compound, symmetry, system, functional, result, measured
LiLaTe₂, No. 166, -, PBE0-1/3, calculated E_g^dir 3.739 eV, -
Cs₂LiBiCl₆, No. 225, -, SCAN+rVV10, calculated E_g^dir 4.266 eV, -
MgGeO3, P21/m, "+3.6% biaxial strain in the (001) plane, other dimensions held", HSE06+D3, calculated E_g^dir 5.070 eV; E_strained − E_unstrained 25.70 meV atom⁻¹; half-trace of the in-plane stress tensor (compression negative) 9.160 GPa, "unstrained MgGeO3 (Pbca): optical gap = 5.68 eV (polycrystal, 295 K, diffuse reflectance)"
Hg₂Be₂SSe₃, No. 156, -, HSE, calculated E_g^dir 0.924 eV, -